{"formula": "germanium monotelluride", "case": "(11-20)-oriented film, approximately 13 Å thick, with Pb on the outermost Ge sites", "xc": "DFT (LDA)", "electron affinity (EA) [eV]": 3.92}
{"formula": "K", "case": "(0001) film, about 8 Å thick, with Na for the outermost K", "xc": "PBE+D3(BJ)", "N(E) within ~0.2 eV of E_F [states/eV per atom]": 0.804}
{"formula": "ordered Al0.5In0.5N", "sg": "R-3m", "case": "(11-20) surface, 6.1 Å slab", "experiment": "Al0.5In0.5N (alloy, wurtzite, P63mc): optical gap = 2.56 eV (film, sputtered on sapphire, degenerate n-type 10^20-10^21 cm-3, Burstein-Moss shifted)", "xc": "DFT (LDA)", "calculated electronic band gap [eV]": 0.00}
{"formula": "CrTiC2", "sg": "R-3m", "case": "(11-20) surface, 4.4 Å slab", "xc": "DFT-r2SCAN", "surface energy [J/m2]": 3.12}
{"formula": "PtTe", "sg": "R-3m", "case": "(11-20) surface, 7.9 Å slab", "xc": "PW91", "N(E) within ~0.2 eV of E_F [states/eV per atom]": 0.486}
{"formula": "ordered SnS0.5Se1.5", "sg": "P2/m", "case": "P on the S site, site fraction 1/4", "xc": "r²SCAN+D3(BJ)", "ΔE_sub [eV]": 2.18}
{"formula": "open-framework Si (Si24)", "sg": "Cmcm", "case": "B substituting for Si (site 3 of 3), 1 in 36", "xc": "DFT-PBEsol", "calculated occupied-unoccupied gap [eV]": 0.000}
{"formula": "ScYSi2O7", "sg": "C2", "case": "Bi on the Si site, site fraction 1/6", "xc": "DFT-r2SCAN", "calculated widest band gap in the vicinity of the Fermi level [eV]": 2.924, "calculated occupied-unoccupied gap [eV]": 0.969}
{"formula": "half-Heusler BiPtGd", "experiment": "ordered moment = 7.6 μB (half-Heusler (MgAgAs type), for Gd, 0 K, neutron powder diffraction)", "xc": "PW91+U", "highest spin magnetic moment among all atomic sites [Bohr magnetons]": 6.892}
{"formula": "TaTiGe2Si2", "sg": "F222", "case": "(110) surface, 6.3 Å slab", "xc": "SevenNet-l3i5 (machine-learned potential)", "surface energy [J/m2]": 1.57}
{"formula": "Ga2AlIn3S3Se3", "case": "ultrathin sheet", "xc": "DFT-PBEsol", "cell length a [Å]": 6.530, "vertical distance between the top and bottom atoms [Å]": 5.017}
{"formula": "MnVB4", "sg": "Pmmm", "case": "neutral missing Mn atom, periodic cell with 24 atoms", "xc": "DFT (LDA)", "N(E) within ~0.4 eV of E_F [states/eV per atom]": 0.429, "electron spin polarization in an energy window around E_F [%]": 3.94, "net μ_spin per cell [Bohr magnetons]": 3.931, "highest spin magnetic moment among all atomic sites [Bohr magnetons]": 1.861}